Simulation summary

When Ta2O5 (Pmmm) is measured, the volume is 12.73 Å³/atom (diffraction). With optB88-vdW, we obtain for tetragonal tantala [I4/mmm] a volume of 19 Å3/atom.
Calculations on LiAgCl2 [R-3m] (-3% uniaxial strain along [0001], other dimensions held) with PBE0@PBE yield a calculated minimum direct band gap of 5.379 eV.
Calculations on Cd4SnSiO8 [I-4] with HSE06@PBE yield a calculated minimum direct band gap of 2.475 eV.
With PET-OMAD-S (machine-learned potential), we obtain for trigonal In<sub>3</sub>B<sub>3</sub>Sb<sub>5</sub>As [P3m1] a volume of 23 Å3/atom.
As measured, LaAlO3 (Pm-3m) has a volume of 11.08 Å³/atom (diffraction). Calculations on rhombohedral LAO [R3m] with PBE+D3(BJ) yield a volume of 13 Å3/atom.
Calculations on cubic Ca2TiMoO6 [Fm-3m, No. 225] with DFT-PBEsol yield an average DOS within approximately ±0.2 eV of the Fermi level of 0.326 states/eV per atom.
With MACE-MPA-0 (machine-learned potential), we obtain for monoclinic MnCu<sub>5</sub> [P2/m] a volume of 12 Å3/atom.
Calculations on tetragonal Ba<sub>2</sub>RuTaO<sub>6</sub> [P4/mmm] with revTPSS yield an average DOS within approximately ±0.2 eV of the Fermi level of 0.239 states/eV per atom, a spin polarization ratio near the Fermi energy of -57.07 % and a highest spin magnetic moment among all atomic sites of 0.812 Bohr magnetons.
With DFT-PBEsol, we obtain for hexagonal Zr<sub>3</sub>C<sub>2</sub>N [P6<sub>3</sub>22] a formation energy from the elements of -1.1 eV/atom.
With PET-OMat-S (machine-learned potential), we obtain for orthorhombic Fe<sub>2</sub>Co<sub>3</sub>Pt [Cmmm] a formation energy from the elements of 0.0 eV/atom.
With revPBE, we obtain for orthorhombic VW [Cmmm] (+2% biaxial strain in the (001) plane) a volume of 15 Å3/atom.
With DFT-PBE, we obtain for rhombohedral SrCu<sub>2</sub>Ga [R-3m] an average DOS within approximately ±0.2 eV of the Fermi level of 0.468 states/eV per atom and a mean Fermi velocity ⟨v<sub>F</sub>⟩ of 6.430 10⁵ m/s.
With DFT-PBEsol, we obtain for B1 niobium monocarbide an average DOS within approximately ±0.2 eV of the Fermi level of 0.357 states/eV per atom and a mean Fermi velocity ⟨v<sub>F</sub>⟩ of 8.196 10⁵ m/s.
Experiment gives unstrained SiO2 (amorphous, fused silica) a band gap of 9.0 eV (298 K). Calculations on orthorhombic tridymite (silica) [C222<sub>1</sub>] (+3% uniaxial strain along [010], other dimensions held) with HSE06@PBE yield a calculated E<sub>g</sub> of 7.3 eV.
Calculations on tetragonal strontium oxide [P4/nmm] with RPBE (remark: doubtful: it relaxed to a cell whose proportions differ from the given one's by over 8%) yield a total-energy difference E − E_P63/mmc of 170.2 meV per atom.
Calculations on HfNbTi2Si4 [Pmmm] (at 5 GPa) with DFT-PBEsol yield an average DOS within approximately ±0.2 eV of the Fermi level of 0.534 states/eV per atom.